CsGaUO2(PO4)2 (P-1): theory against experiment

Volume: lab: 17.00 Å³/atom (193 K, diffraction) | calculated: r2SCAN meta-GGA 17.35 Å³/atom